Simulation summary

DFT (LDA) gives an AlGaO3(11-20) slab (R3c, No. 161) (t_film = 7.3 Å) a computed VBM–CBM gap of 2.36 eV. Measurements on AlGaO3 (alloy, R-3c) find a band gap of 6.45 eV (film, XPS energy-loss onset). DFT (PBEsol) predicts that Ag substituting for Zn (site 2 of 5) in MgZn5O6 (P3m1) (1 in 15) (remark: doubtful) has a cell spin magnetic moment of 0.360 Bohr magnetons and a maximum spin magnetic moment on a single atom of 0.095 Bohr magnetons. hybrid DFT (HSE06) gives neutral W on the Te site (WTe) (site 5 of 7) in ordered W0.25Mo0.75Se0.25Te1.75 (P3m1, No. 156) (36 atoms/cell) (remark: doubtful) a cell spin magnetic moment of 0.499 Bohr magnetons and a maximum spin magnetic moment on a single atom of 0.134 Bohr magnetons. r²SCAN+D3(BJ) gives ZrMo3Te8 (Pm, No. 6) a density of states N(E) averaged over approximately EF ± 0.4 eV of 0.461 states/eV per atom.